Calculated properties

Task: estimate the r2SCAN+D3(BJ) result for In4Ga2Se5S (P3m1) (-1.2% uniaxial strain along [1-100]).
Answer: atomic volume 27.1 Å³/atom

Task: estimate the r²SCAN result for BeHgC2N4 (C222).
Answer: atomic volume 13.1 Å³/atom

Q: What does MACE-MPA-0 (machine-learned potential) give for La2NiSnO6 (P4/mmm) (at a pressure of 4.5 GPa)?
A: The atomic volume is 12.7 Å³/atom.

Task: estimate the GGA-PBEsol result for Sc6C (P-31m).
Answer: atomic volume 21.3 Å³/atom

Task: estimate the r²SCAN result for Pt6Pd5Si (Cmmm).
Answer: atomic volume 14.8 Å³/atom

Q: What does LDA+U give for BeZn3TeS3 (Imm2) (Cm site ordering, fraction of unlike pairs = 42%)?
A: The atomic volume is 18.7 Å³/atom.

Q: What does MACE-MPA-0 (machine-learned potential) give for Rh4NiCu5 (P3m1)?
A: The atomic volume is 13.0 Å³/atom.

Q: What does r²SCAN give for Ca3NbAu4 (P4/mmm)?
A: The atomic volume is 21.8 Å³/atom.

Q: What does r²SCAN give for YTaO4 (I41/a) (at a pressure of 20 GPa)?
A: The atomic volume is 11.0 Å³/atom.
In experiments on YTaO4 (P2/c) at ambient pressure, the volume is 12.22 Å³/atom (diffraction).

Task: estimate the MACE-MPA-0 (machine-learned potential) result for K2Cd (P6/mmm).
Answer: atomic volume 47.0 Å³/atom

Q: What does GGA-PBEsol give for Ru3Ga2B2 (Cmmm) (under uniaxial strain of +2.4% in the [001] direction)?
A: The atomic volume is 11.3 Å³/atom.

Task: estimate the HSE result for Cu2HgSiS3Se (Cm).
Answer: atomic volume 20.3 Å³/atom

Task: estimate the GGA-PBEsol result for CuH (P63mc) (-2.4% biaxial strain in the (0001) plane).
Answer: atomic volume 7.6 Å³/atom
In the lab, unstrained CuH (P63mc) shows a volume of 8.36 Å³/atom (diffraction).

Task: estimate the PBE+U result for PbCr3SnO9 (Cc).
Answer: atomic volume 14.9 Å³/atom

Q: What does PET-OMAD-S+D3(BJ) (machine-learned potential) give for BeCd3TeS3 (Amm2)?
A: The atomic volume is 23.1 Å³/atom.

Q: What does SG4 give for AgAuGa2Se4 (I-4) (under uniaxial strain of +0.75% in the [100] direction)?
A: The atomic volume is 24.2 Å³/atom.

Q: What does GGA-PBEsol give for MnCN2 (P-6m2)?
A: The atomic volume is 11.0 Å³/atom.

Task: estimate the GGA-PBEsol result for BaAu2SiS3Se (P1).
Answer: atomic volume 24.4 Å³/atom

Q: What does AFQMC give for KNbO3 (Pm-3m) (at a pressure of 16 GPa)?
A: The atomic volume is 11.8 Å³/atom.
Experimentally, KNbO3 (P4mm) at ambient pressure has a volume of 12.98 Å³/atom (diffraction).

Q: What does BEEF-vdW give for V2FePt9 (P4/mmm)?
A: The atomic volume is 15.2 Å³/atom.

Task: estimate the GGA-PBEsol result for Ta3Cu5 (P4/mmm) (biaxial ε∥ = +2.4%, (001) plane).
Answer: atomic volume 13.9 Å³/atom

Q: What does GGA-PBEsol give for YbPd3B (Pm-3m) (remark: doubtful)?
A: The atomic volume is 14.9 Å³/atom.
Measurements on it find a volume of 13.66 Å³/atom (diffraction).

Q: What does GGA-PBEsol give for CrWN2 (Pmm2) (biaxial ε∥ = -1.6%, (001) plane)?
A: The atomic volume is 8.8 Å³/atom.

Task: estimate the MACE-MPA-0 (machine-learned potential) result for RbSrSb (P63/mmc).
Answer: atomic volume 36.9 Å³/atom

Q: What does MACE-MPA-0 (machine-learned potential) give for InGa2AlSb4 (I-4)?
A: The atomic volume is 31.3 Å³/atom.

Task: estimate the GGA-PBEsol result for Ge.
Answer: atomic volume 22.8 Å³/atom
As measured, Ge (Fd-3m) has a volume of 22.64 Å³/atom (298 K, diffraction).

Task: estimate the PET-OMAD-S (machine-learned potential) result for V3PtB4 (Pmmm) (biaxial ε∥ = -3%, (001) plane).
Answer: atomic volume 9.0 Å³/atom

Task: estimate the r2SCAN+SOC result for CsTlTcFCl5 (P42mc).
Answer: atomic volume 27.3 Å³/atom

Q: What does SevenNet-l3i5 (machine-learned potential) give for Ti2Ir7 (Fmmm)?
A: The atomic volume is 15.5 Å³/atom.

Q: What does rMS-RPBEl give for CuAu-ordered CuInS2 (P-4m2) (under uniaxial strain of -1% in the [110] direction)?
A: The atomic volume is 21.7 Å³/atom.
As measured, unstrained CuInS2 (I-42d) has a volume of 21.20 Å³/atom (diffraction).

Q: What does PET-OMat-S (machine-learned potential) give for HfTaC2 (R-3m) (biaxial ε∥ = -2%, (10-10) plane)?
A: The atomic volume is 11.5 Å³/atom.

Q: What does GGA-PBEsol give for ZrRuFeSn (F-43m)?
A: The atomic volume is 15.6 Å³/atom.